Calculated properties

Compound; Symmetry; System; experiment; Theory; Remark; Result
Mn2CuAu3; No. 65; +3.6% [001]/[100] shear strain; -; mTASK; -; net magnetization 0.00 Bohr magnetons per atom
Pb2HgZn2Te5; R3m; on the lattice of Cd2HgZn2Te5; -; AK13; -; calculated band gap 0.56 eV
SnWO5; C2; -; -; PBEsol; -; volume 11.9 A^3/atom
BiGaAs2; No. 160; -; -; mBEEF; doubtful: it includes the strain energy of another functional's geometry; formation energy 0.08 eV per atom
Li2PtAl; F-43m; -; -; PBEsol; -; "near-Fermi-level density of states (DOS, window half-width ≈ 0.2 eV) 0.338 states/eV per atom; Fermi velocity averaged over the Fermi surface 8.659 10⁵ m/s; GH 41.08 GPa; polycrystalline Young's modulus (Hill) 107.2 GPa; c11 118.5 GPa; c12 78.42 GPa"
PbGeBr4; No. 12; -; -; r2SCAN+rVV10; -; formation energy -0.98 eV per atom
Fe6AlSi; No. 187; -; -; PBEsol+SOC; -; "near-Fermi-level density of states (DOS, window half-width ≈ 0.2 eV) 0.945 states/eV per atom; largest local magnetic moment (spin contribution) 2.010 μB; largest single-atom μ_orb (magnitude) 0.053 μB"
W2Fe3As; P63/mmc; -; -; PBEsol+DMFT; -; "maximum dynamically screened moment of a d shell in the paramagnetic state 0.711 μB; maximum equal-time d-shell moment 1.865 μB; mass enhancement m*/m 1.827"
CdPb2ZnO4; No. 44; at p = 5 GPa; -; r2SCAN; -; directionally averaged hole effective mass (harmonic mean) 0.909 m_e
In2AlF6; No. 12; -; -; SevenNet-0 (machine-learned potential); -; volume 15.6 A^3/atom
Rb2Ga2As2O; No. 12; -; -; TASK; -; median photon energy of the optical transitions 5.968 eV
Pt3Rh2Al; Cmmm; on the lattice of Pt3Cu2Al; -; r2SCAN; -; ΘD (elastic) 281.4 K
marcasite FeS2; No. 58; -; -; PBEsol; -; softest optical mode frequency at q = 0 (negative if unstable) 208.9 1/cm
Nb2WCo4Ni; No. 47; -; -; r2SCAN; -; near-Fermi-level density of states (DOS, window half-width ≈ 0.2 eV) 0.831 states/eV per atom
Cs2CuBrCl6; I4/mmm; -; -; PET-OMAD-S (machine-learned potential); -; "c44 3.60 GPa; Poisson's ratio (Hill) 0.306; longitudinal sound speed in the polycrystalline material 2.583 km s⁻¹; speed of sound (shear waves, polycrystal) 1.366 km s⁻¹; ΘD (elastic) 147.3 K"
CsCuBr3; No. 139; -; CsCuBr3 (C2221): volume = 30.98 Å³/atom (diffraction); PET-OMat-S (machine-learned potential); -; volume 33.1 A^3/atom
CoCu; No. 164; at p = 10 GPa; -; PBEsol; -; "lattice constant a 2.441 Å; c lattice constant 12.05 Å; mass density 9.817 g/cm^3; nearest-neighbor distance averaged over all atoms 2.417 Å; minimum first-shell distance around Co 2.394 Å; d_max from Co to its first coordination shell 2.479 Å"
Ag4Y3SbO4S4; I4mm; -; -; SevenNet-0 (machine-learned potential); -; volume 17.3 A^3/atom
Al4Se4TeS; No. 25; biaxially strained by +3% in the (100) plane; -; M05-2X; -; calculated band gap 5.42 eV
SnC; No. 225; -; -; TM; -; "near-Fermi-level density of states (DOS, window half-width ≈ 0.2 eV) 0.411 states/eV per atom; Fermi velocity averaged over the Fermi surface 6.466 10⁵ m/s"
Na2ZnMnCl6; R3; on the lattice of Na2CdMnCl6; -; PBEsol; doubtful; electron effective mass m* 1.19 m_e
La2Lu2In2O; No. 139; -; -; MACE-MPA-0 (machine-learned potential); -; incompressibility 58 GPa
Hf2Si3C5; No. 119; -; -; r2SCAN; -; near-Fermi-level density of states (DOS, window half-width ≈ 0.2 eV) 0.051 states/eV per atom
Nb2S5; C2/m; -; -; PBEsol; -; "mass density 3.564 g/cm^3; nearest-neighbor distance averaged over all atoms 2.320 Å; lattice constant a 33.63 Å; lattice parameter b 4.633 Å; c lattice constant 20.41 Å; angle between the a and c axes of the conventional cell 125.8 degrees"